Computed values

Within hybrid DFT (HSE06), the (10-10) Mg2BaLi2Si2 surface (R-3m) (film 5.2 angstroms in thickness) (remark: doubtful: it includes the strain energy of another functional's geometry) is found to have a surface formation energy of 0.96 J/m2. Within hybrid DFT (HSE06), a neutral Te monovacancy (site 6 of 6) in a sheet of Ga2InTe3 (36-atom host supercell, chemical potentials taken from the elemental phases) (remark: doubtful: it includes the strain energy of another functional's geometry) is found to have a ΔEf of 1.99 eV. Te substituting for Ti in ilmenite nickel titanate (R-3) (1-in-8 replacement) was studied in r2SCAN+rVV10 (remark: not the ground state), where its total magnetic moment per cell equals 16 μ_B and its maximum site-projected spin moment equals 1.654 μ_B. Pd2ZrMg (Fm-3m) was studied in r2SCAN+D3(BJ)-ATM, where its N(E) within ~0.2 eV of EF equals 0.605 states/eV per atom and its mean carrier speed at the Fermi energy equals 5.478 10⁵ m/s. Within DFT (LDA), AlCd2AgS4 (I-42m) is found to have a c33 of 84.07 GPa, a c44 of 26.61 GPa, a largest normal-mode wavenumber at the simulation cell's Brillouin-zone center of 438.6 cm-1, a Poisson's ratio (Voigt–Reuss–Hill average) of 0.382, a longitudinal acoustic velocity (polycrystalline average) of 4.667 km/s and a polycrystalline transverse sound velocity of 2.041 km/s. Within OFR2, Ti2TaSi4Ge2 (C2) is found to have a N(E) within ~0.4 eV of EF of 0.321 states/eV per atom. P substituting for N (6-fold site) in HfBaN2 (P4/nmm) (1-in-16 replacement) was studied in DFT (r2SCAN), where its calculated largest spacing between adjacent energy levels near the Fermi level equals 1.490 eV and its calculated HOMO-LUMO energy gap ΔEHL equals 1.490 eV. Measurements on undoped HfBaN2 (P4/nmm) find a band gap of 2.17 eV (polycrystal, optical absorption edge). The (100) surface of RuAl8 (I4/mmm) (12.6 Å film) was studied in HSE12s, where its N(E) within ~0.2 eV of EF equals 0.336 states/eV per atom. Te substituting for Se in a sheet of Th2S2SeH2 (1-in-4 replacement) was studied in r2SCAN+D4, where its ΔE_sub equals 1.07 eV. Within HISS, the (110) surface of Ti4Al5 (I4/mmm) (6.1 Å film) is found to have a N(E) within ~0.2 eV of EF of 0.853 states/eV per atom. The (110) surface of TiNb2Mo (F-43m) (4.5 Å film) was studied in DFT (r2SCAN), where its mean nearest-neighbor separation equals 2.601 Å, its distance between the top and bottom atomic planes of the slab equals 2.211 Å and its shortest interatomic distance equals 2.561 Å. Within DFT (r2SCAN), a (11-20) film of Y4PdCu2Zn (about 7 Å thick ({110} on the underlying cubic axes)) is found to have a workfunction of 3.33 eV.